Calculated properties

With SevenNet-l3i5 (machine-learned potential), we obtain for cubic NbC a V/N of 11.4 Å³/atom. As measured, it has a volume of 11.16 Å³/atom (diffraction).

With PET-OMat-S (machine-learned potential), we obtain for spinel CdIn2O4 (space group Fd-3m) a V/N of 14.5 Å³/atom. When it is measured, the volume is 13.75 Å³/atom (diffraction).

Calculations on Mo₃SnS₈ (space group Pmm2) with GFN1-xTB (tight binding) (remark: doubtful: it relaxed to a cell whose proportions differ from the given one's by over 8%) yield a V/N of 18.1 Å³/atom.

With PET-OMat-S (machine-learned potential), we obtain for ilmenite NaNbO₃ (-2% strain applied along the [112̄0] axis) a V/N of 13.4 Å³/atom. In the lab, unstrained NaNbO3 (R-3) shows a volume of 12.83 Å³/atom (diffraction).

Calculations on SrCaPI (space group Pmm2) with optB88-vdW yield a V/N of 42.1 Å³/atom.

With PET-MAD-S 1.6+D3(BJ) (machine-learned potential), we obtain for Hf₈O₁₃ (space group R3̄) a V/N of 14.0 Å³/atom.

Calculations on GaAlNAs (space group P3m1) with PET-OMat-S (machine-learned potential) yield a V/N of 17.0 Å³/atom.

With PET-MAD-S 1.6 (machine-learned potential), we obtain for YPd₃Ge (space group P4mm) a V/N of 18.5 Å³/atom.

Calculations on La₄AgFeO₈ (space group Cmmm) with PBE+U yield a V/N of 15.2 Å³/atom.

Calculations on Hf9Mo4Ni (space group P63/mmc) with DFT (PBE) yield a V/N of 19.6 Å³/atom.

With rigid-ion Morse (force field), we obtain for cubic NiO a V/N of 9.2 Å³/atom. Experimentally, it has a volume of 9.11 Å³/atom (diffraction).

With DFT (PBE), we obtain for Co3Ni2Ru (space group P-3m1) a V/N of 11.5 Å³/atom.

With PET-OMat-S (machine-learned potential), we obtain for NaCuBr₂ (space group R3̄m) a V/N of 23.0 Å³/atom.

Calculations on IrCuAl₂ (space group P4/mmm) with PET-OMat-S (machine-learned potential) yield a V/N of 13.5 Å³/atom.

With DFT (PBEsol), we obtain for W₂TeO₉ (space group Cmmm) a V/N of 14.9 Å³/atom.

With RPBE, we obtain for HfTa₃C₄ (space group Pm3̄m) a V/N of 11.7 Å³/atom.

Calculations on TiGeO4 (space group F-43m) with rigid-ion Morse (force field) yield a V/N of 22.0 Å³/atom.

Calculations on LuAlO3 (space group R3c) with DFT (PBE) yield a V/N of 10.3 Å³/atom.

Calculations on HfWO5 (space group Pmn21) with DFT (r2SCAN) yield a V/N of 14.2 Å³/atom.

With PET-OMat-S+D3(BJ) (machine-learned potential), we obtain for MgZn₅O₆ (space group P3m1) (+1.5% strain applied along the [11̄00] axis) a V/N of 12.1 Å³/atom.

Calculations on MoTiC₂ (space group P6̄m2) with DFT (PBE) yield a V/N of 12.0 Å³/atom.

With PBEsol+D3, we obtain for In₆N₂As₃Sb (space group P3m1) a V/N of 24.5 Å³/atom.

With PET-MAD-S 1.6 (machine-learned potential), we obtain for Cd₃S₂Se (space group P2/m) (-1.6% equibiaxial strain in (001)) a V/N of 20.7 Å³/atom.

With PET-OMAD-S+D3(BJ) (machine-learned potential), we obtain for protoenstatite (MgSiO₃) (+2.4% equibiaxial strain in (001)) a V/N of 11.0 Å³/atom. As measured, unstrained MgSiO3 (Pbcn) has a volume of 11.19 Å³/atom (diffraction).